{"formula": "CdHgZnS3", "sg": "P3m1", "xc": "PET-OMat-S (machine-learned potential)", "K0 [GPa]": 55}
{"formula": "sodium oxide (Na2O)", "sg": "Fm-3m", "xc": "DFT (PBEsol)", "K0 [GPa]": 49, "observed": "bulk modulus = 55.6 GPa (synchrotron powder X-ray diffraction in a diamond anvil cell)"}
{"formula": "Li2AgIn2", "sg": "R3m", "xc": "PET-MAD-S 1.6 (machine-learned potential)", "K0 [GPa]": 46}
{"formula": "Ti2ZrNbGe2Si6", "sg": "C222", "xc": "PET-MAD-S 1.6 (machine-learned potential)", "K0 [GPa]": 126}
{"formula": "LiCuAgTeS3I", "sg": "P1", "xc": "DFT (PBE)", "K0 [GPa]": 31}
{"formula": "Co2Ni3CuAl6", "sg": "Pmm2", "xc": "PET-OMat-S (machine-learned potential)", "K0 [GPa]": 155}
{"formula": "Bi3SbSe3Te3", "sg": "Cm", "xc": "PET-OMAD-S (machine-learned potential)", "K0 [GPa]": 30}
{"formula": "Cs2KRbS6", "sg": "Cm", "xc": "SevenNet-l3i5 (machine-learned potential)", "K0 [GPa]": 11}
{"formula": "MgCdZn2S4", "sg": "P3m1", "xc": "PET-MAD-S 1.6 (machine-learned potential)", "K0 [GPa]": 65}
{"formula": "Hg3Bi2S2Cl8", "sg": "C2/m", "xc": "SevenNet-l3i5+D3(BJ) (machine-learned potential)", "K0 [GPa]": 32}
{"formula": "Pd2Au3Ag", "sg": "C2/m", "xc": "EAM (force field)", "K0 [GPa]": 167}
{"formula": "BiSb3SeTe5", "sg": "Cm", "xc": "MACE-MPA-0+D3(BJ) (machine-learned potential)", "K0 [GPa]": 33}
{"formula": "ZrSi2GeO8", "sg": "P2/m", "xc": "DFT (PBEsol)", "K0 [GPa]": 254}
{"formula": "MgCdZn3S5", "sg": "R3m", "xc": "DFT (PBEsol)", "K0 [GPa]": 69}
{"formula": "W4TaMo3", "sg": "Pm", "xc": "PET-OMat-S (machine-learned potential)", "K0 [GPa]": 258}
{"formula": "CaSn3Se2S2", "sg": "P4/mmm", "xc": "DFT (r2SCAN)", "K0 [GPa]": 56}
{"formula": "GaAlNP", "sg": "P3m1", "xc": "DFT (PBEsol)", "K0 [GPa]": 118}
{"formula": "Cr3MoFeCoB4", "sg": "Pm", "xc": "SevenNet-l3i5 (machine-learned potential)", "K0 [GPa]": 292}
{"formula": "Pt2Cu3", "sg": "R-3m", "xc": "PET-MAD-S 1.6 (machine-learned potential)", "K0 [GPa]": 182}
{"formula": "CuNi3", "sg": "Pm-3m", "xc": "DFT (PBEsol)", "K0 [GPa]": 215}
{"formula": "Sn2GeSeTe2", "sg": "P3m1", "xc": "PET-OMAD-S (machine-learned potential)", "K0 [GPa]": 38}
{"formula": "Ga2PSb", "sg": "Pmc2_1", "xc": "DFT (r2SCAN)", "K0 [GPa]": 67}
{"formula": "BaAg2TiS4", "sg": "I222", "xc": "PET-OMat-S (machine-learned potential)", "K0 [GPa]": 36}
{"formula": "ZrSn3Se8", "sg": "P-3m1", "xc": "PET-OMat-S+D3(BJ) (machine-learned potential)", "K0 [GPa]": 36}